DFT results

hR6-calcium disilicide, neutral point defect V(Si) (site 1 of 2), cell size N_atoms = 24 by PBEsol -> DOS within ~0.4 eV of EF 0.263 states/eV per atom
WMoSi₄ in Cmme, orthorhombic, (110) face, 7.9-Å-thick slab by PET-OMAD-S (machine-learned potential) -> surface energy 2.71 J m⁻²
FeCoB₂ in Amm2, orthorhombic, (010) face, 5.7-Å-thick slab by PBE -> surface energy 3.16 J m⁻²
SnSi2Ge3 in P3m1, neutral Sn-on-Si antisite (site 1 of 2), 24-atom cell by vdW-DF-C09 -> DOS within ~0.4 eV of EF 0.067 states/eV per atom
HfZrTi₂O₈ in Imm2, orthorhombic, (010) face, 10.1-Å-thick slab by SCAN -> calculated min. direct gap 2.101 eV
ZrSiC₂ in P6₃mc, hexagonal, (112̄0) face, 6.6-Å-thick slab by revPBE -> calculated min. direct gap 0.990 eV
HZO in I4̄m2, tetragonal, (100) face, 6.0-Å-thick slab by HSE06@PBE -> ionization potential 7.70 eV
Sn₂Si₃Ge₅ in Cm, monoclinic, point defect Sb(Sn) (site 1 of 2), 1 in every 6 substituted by PBE (remark: doubtful) -> ΔE_sub 0.28 eV
Ti2Pt2AlAs in Pmn21, (100) surface, 5.8 Å film by PBEsol -> average nearest-neighbor distance ⟨dNN⟩ 2.518 Å, minimum distance between any two atoms 2.432 Å
Mg4SeTe3 in P3m1, under -1% of biaxial strain in the (0001) plane (on the ordered crystal's own axes) by LDA -> lattice parameter a 4.388 Å, cell parameter along the c axis 14.53 Å
ZnBi in Pbca, orthorhombic, (001) face, 12.3-Å-thick slab by r²SCAN -> DOS within ~0.2 eV of EF 0.151 states/eV per atom
MgZnO2 in Cm, neutral O vacancy (site 3 of 8), 32-atom cell by HSE06 -> calculated maximum gap around the Fermi energy 2.595 eV, calculated ε(lowest unoccupied) − ε(highest occupied) 2.595 eV; vs lab value: MgZnO2 (alloy, P63mc): band gap = 4.5 eV (film)
Ag3Zn7 in P3m1 by revPBE -> DOS within ~0.4 eV of EF 0.247 states/eV per atom
zinc-blende AlAs in F-43m, (110) surface, 6.1 Å film by r²SCAN+rVV10 -> ionization potential 5.62 eV; vs lab value: AlAs (F-43m): ionisation energy = 6 eV
RuZnB₄ in Pmm2, orthorhombic, (110) face, 9.8-Å-thick slab by PET-OMat-S (machine-learned potential) -> surface energy 0.51 J m⁻²
HfZr3C4 in Cmmm, Ti substituting for Hf, under -2.4% of biaxial strain in the (110) plane, 1 in 4 by r²SCAN -> ΔE_sub 0.44 eV
GeSi₃C₃Sn in P3m1, trigonal, neutral point defect C(Si) (site 1 of 3), 32-atom host supercell, chemical potentials taken from the elemental phases by SevenNet-l3i5 (machine-learned potential) -> E_form 3.23 eV
InCu3O2 in R-3m by LDA (remark: doubtful: it includes the strain energy of another functional's geometry) -> ΔHf -0.49 eV per atom
SnGeO2, sheet by PBEsol -> average nearest-neighbor distance ⟨dNN⟩ 1.983 Å, height difference Δz between the highest and lowest atoms 2.704 Å, mean Ge–neighbor distance (3 nearest neighbors) 1.940 Å
sinoite (disilicon dinitride oxide), (010) face, 5.5-Å-thick slab by HSE06@PBE -> ionization potential 7.30 eV
Zr₄S₄TeSe₃, atomically thin sheet by PBEsol -> electron affinity 5.34 eV
FeNiB in Fmmm, orthorhombic, (110) face, 5.3-Å-thick slab by MACE-MPA-0 (machine-learned potential) -> surface energy 2.59 J m⁻²
orthorhombic palladium monogermanide, (010) face, 3.6-Å-thick slab by PBEsol (remark: doubtful: it includes the strain energy of another functional's geometry) -> surface energy 1.16 J m⁻²
Sn₂GeSSe₅ in Cm, monoclinic, atomically thin sheet, thickness of 2 layers by r²SCAN+D3(BJ) (remark: doubtful) -> electron affinity 5.56 eV